First-principles data

Q: What does r²SCAN+rVV10 give for Hg4ZnS4Se in R3m (in the unit cell of Cd4ZnS4Se) (remark: doubtful: the gap is so narrow that the bands may be crossed or inverted)?
A: The calculated minimum direct band gap is 0.082 eV.

Task: estimate the HSE06 result for InAl2N3 in P3m1 (+2.25% biaxial strain in the (10-10) plane, other dimensions held).
Answer: calculated minimum direct band gap 1.926 eV

Task: estimate the HISS+SOC result for LuSc3S4F4 in I4mm (+2.25% biaxial strain in the (110) plane).
Answer: calculated minimum direct band gap 2.057 eV, strain energy per atom 7.663 meV/atom and half-trace of the in-plane stress tensor (compression negative) 3.554 GPa

Task: estimate the DD-r²SCANH result for Cd3In2GaP3Se3 in Cm (+1.6% biaxial strain in the (010) plane).
Answer: calculated minimum direct band gap 1.416 eV

Task: estimate the r²SCAN0 result for CdHg2Zn2S5 in Imm2 (on the lattice of CdHg2Zn2Se5).
Answer: calculated minimum direct band gap 1.957 eV

Task: estimate the HISS result for Bi6S2Se2Te5 in C2/m.
Answer: calculated minimum direct band gap 1.153 eV

Q: What does HISS+SOC give for SrZrPbO5 in P-1?
A: The calculated minimum direct band gap is 3.523 eV.

Q: What does DD-r²SCANH give for BaCu2HfSe4 in I222?
A: The calculated minimum direct band gap is 2.624 eV.

Q: What does HSE06 give for Ga7As6Bi in I-4m2?
A: The calculated minimum direct band gap is 0.469 eV.

Task: estimate the B3LYP result for Mg3Se2Te in Imm2.
Answer: calculated minimum direct band gap 3.325 eV

Task: estimate the vdW-DF result for AlAsO4 in I-4 (+3% biaxial strain parallel to (001), zero out-of-plane strain).
Answer: calculated minimum direct band gap 4.658 eV

Q: What does r2SCAN give for Ca4TaNbN6 in C2?
A: The calculated minimum direct band gap is 1.676 eV.

Q: What does PBEsol give for Cs2PbI4 in C2/m?
A: The calculated minimum direct band gap is 2.513 eV.

Q: What does DD-r²SCANH give for CClF3 in Cmc2_1 (pressurized to 6 GPa)?
A: The calculated minimum direct band gap is 11.63 eV.

Task: estimate the HSE06 result for YScAl2O6 in R-3.
Answer: calculated minimum direct band gap 6.718 eV

Q: What does HSE06 give for RbLiZnO2 in P3m1 (in the unit cell of KLiZnO2)?
A: The calculated minimum direct band gap is 3.630 eV.

Task: estimate the HSE06 result for KNa2CdH5 in Immm (in the unit cell of KNa2MgH5).
Answer: calculated minimum direct band gap 3.022 eV

Q: What does TASK give for SnPb3STeSe2 in Pmm2 (uniaxial [100] strain of -1%)?
A: The calculated minimum direct band gap is 1.030 eV.

Q: What does HSEsol give for YAl2N3 in Imm2?
A: The calculated minimum direct band gap is 2.886 eV.

Q: What does HSE06 give for CaSrMgMoO6 in F-43m?
A: The calculated minimum direct band gap is 3.561 eV.

Q: What does HSE06+D3(BJ) give for β-V2O5 in P2_1/m (uniaxial [100] strain of +2.4%)?
A: The calculated minimum direct band gap is 3.441 eV, the strain energy per atom is 2.618 meV/atom and the uniaxial stress σ (positive in tension) is 2.816 GPa.
In the lab, unstrained V2O5 (Pmmn) shows a smallest direct gap of 2.3 eV (powder, diffuse reflectance).

Q: What does HSE06 give for PbSiO3 in Pm-3m (-1.5% biaxial strain in the (001) plane)?
A: The calculated minimum direct band gap is 4.014 eV.

Task: estimate the HSEsol result for CaCdO2 in R-3m.
Answer: calculated minimum direct band gap 3.796 eV
Experimentally, Cd0.5Ca0.5O (alloy, Fm-3m) has an optical gap of 2.83 eV.

Task: estimate the HSE03 result for ScTaO4 in C2/c.
Answer: calculated minimum direct band gap 5.334 eV